Calculated properties

fcc Pt (pressure: 12 GPa) was studied in MEAM (force field), where its volume equals 14.5 Å³ per atom. Experimentally, Pt (Fm-3m) at ambient pressure has a volume of 15.09 Å³/atom (diffraction).
Hf2ZrTiS8 in P2/m (-3% biaxial strain in the (001) plane, other dimensions held) was studied in PBE+D3(BJ), where its mean distance to the nearest neighbour equals 2.472 Å, its shortest distance from S to its first shell of neighbours equals 2.423 Å and its longest distance from S to its first shell of neighbours equals 2.521 Å.
ordered PbS0.5Se0.5 in R-3m, no. 166 was studied in DFT (r2SCAN), where its volume equals 28.0 Å³ per atom.
A nanosheet of ordered MoS1.5Se0.5 was studied in DFT (r2SCAN) (remark: doubtful), where its ionization potential equals 5.73 eV.
Within DFT-PBEsol, delafossite AgInO2 in R-3m, no. 166 (remark: without LO-TO splitting) is found to have a top optical phonon of 601 cm⁻¹. In experiments on it, the highest zone-centre phonon is 614 cm⁻¹ (3-layer polytype, powder, Raman).
Li2VSe2 in P-4m2 (no spin) was studied in DFT-PBEsol, where its volume equals 19.5 Å³ per atom.
Within DFT-PBEsol, Cd5S2Te8Zn5 in Cm, no. 8 is found to have a volume of 29.0 Å³ per atom.
Within DFT-PBEsol, BrINa6O2 in P4/mmm, no. 123 is found to have a calculated smallest direct gap of 1.854 eV.
ordered Ge0.375Si0.625 in Amm2, no. 38 ((001) biaxial strain, ε = +3%) was studied in GFN1-xTB (tight binding), where its lowest optical phonon at the zone centre (negative if imaginary) equals 69.12 cm⁻¹.
S2TaTe2W in Pm, no. 6 was studied in PET-MAD-S 1.6 (machine-learned potential) (remark: doubtful: it includes the strain energy of another functional's geometry), where its energy of formation equals -0.61 eV per atom.
Within DFT-PBEsol, LaNbO6Sr2 in P4/mmm, no. 123 (remark: doubtful: it includes the strain energy of another functional's geometry) is found to have an energy of formation of -2.78 eV per atom.
Within rVV10, AlBN2 in P3m1 is found to have an energy of formation of -0.54 eV per atom.
A nanosheet of ordered Cd0.5Zn0.5F2 was studied in DFT-PBEsol, where its mean in-plane Young's modulus of the sheet equals 44.25 N/m.
InO7ScSi2 in C2, no. 5 ((010) biaxial strain, ε = -1%) was studied in r2SCAN+rVV10, where its mean electron mass equals 0.53 electron masses.
sigma-phase AlTa2 (uniaxial [110] strain of +1%) was studied in EAM (force field), where its energy relative to the unstrained cell equals 0.756 meV/atom and its uniaxial stress, positive in tension equals 1.329 GPa.
Within DFT-PBE, K2NbO6Sb in Fm-3m, no. 225 is found to have a shear modulus (Hill average) of 109.0 GPa, a Young's modulus (Hill average) of 263.0 GPa, an elastic constant C11 of 335.9 GPa, an elastic constant C12 of 55.82 GPa and an elastic constant C44 of 92.16 GPa.
AuLiO in I4/mmm, no. 139 was studied in r2SCAN+D3(BJ)-ATM, where its elastic constant C13 equals 52.30 GPa, its elastic constant C33 equals 98.63 GPa, its elastic constant C44 equals 15.53 GPa, its Poisson's ratio (Hill average) equals 0.354, its longitudinal speed of sound in a polycrystal equals 3.558 km/s and its transverse speed of sound in a polycrystal equals 1.692 km/s.
C in R-3m, no. 166 ((0001) biaxial strain, ε = -2%) was studied in rev-vdW-DF2, where its volume equals 8.5 Å³ per atom. As measured, unstrained C (Fd-3m) has a volume of 5.67 Å³/atom (293 K, diffraction).
ordered Ge0.5Si0.5O2 in Cmmm, no. 65 was studied in DFT-PBE (remark: doubtful: it includes the strain energy of another functional's geometry), where its energy relative to the P-421m order equals 3.908 meV/atom.
AlCdInO4 in R3m, no. 160 was studied in MACE-MPA-0 (machine-learned potential) (remark: without LO-TO splitting), where its top optical phonon equals 635 cm⁻¹.
Ca2F6Sr in I4/mmm, no. 139 was studied in DFT (LDA), where its elastic constant C33 equals 178.0 GPa, its elastic constant C44 equals 39.43 GPa, its Poisson's ratio (Hill average) equals 0.305, its longitudinal speed of sound in a polycrystal equals 6.445 km/s, its transverse speed of sound in a polycrystal equals 3.411 km/s and its elastic Debye temperature equals 478.1 K.
MnTa2O7 in Cm was studied in DFT (r2SCAN), where its largest spin moment on one atom equals 2.840 μB.
CdMgO4Zn2 in Amm2, no. 38 (uniaxial [010] strain of +0.75%) was studied in HSE06@PBE, where its calculated smallest direct gap equals 2.227 eV.
BiS3Sb in C2/m, no. 12 was studied in PBE+D3(BJ), where its mean distance from the S site to its first shell of neighbours equals 2.810 Å.
Within PBE+D3(BJ), SiS2 in P63/mmc is found to have a density of states within about 0.2 eV of the Fermi level of 0.136 states/eV per atom and an energy relative to the Ibam structure of 479.9 meV/atom.
FeO12Pb4RuTa2 in I4/mmm, no. 139 was studied in DFT (r2SCAN), where its net moment equals 0.30 μB per atom.
AlGe2SbSe5 in P3m1, no. 156 ((0001) biaxial strain, ε = -1.6%) was studied in rev-vdW-DF2, where its lattice constant a equals 3.847 Å, its lattice constant c equals 16.11 Å, its density equals 5.540 g/cm³, its mean distance to the nearest neighbour equals 2.695 Å, its shortest distance from Ge to its first shell of neighbours equals 2.726 Å and its longest distance from Ge to its first shell of neighbours equals 2.852 Å.
face-centered cubic Sb was studied in DFT-PBE, where its density of states within about 0.2 eV of the Fermi level equals 0.717 states/eV per atom and its mean Fermi velocity equals 13.45 10⁵ m/s.
Hg5STe4 in I4/mmm was studied in DFT-PBE, where its density of states within about 0.2 eV of the Fermi level equals 0.594 states/eV per atom.
GaScN2 in P3m1 was studied in DFT-PBEsol, where its volume equals 12.8 Å³ per atom.
A nanosheet of MoTe2 was studied in DFT (r2SCAN), where its mean in-plane Young's modulus of the sheet equals 81.92 N/m.
As2BaNi2 in C2/m, no. 12 ((001) biaxial strain, ε = -1%) was studied in DFT-PBE, where its volume equals 20.3 Å³ per atom.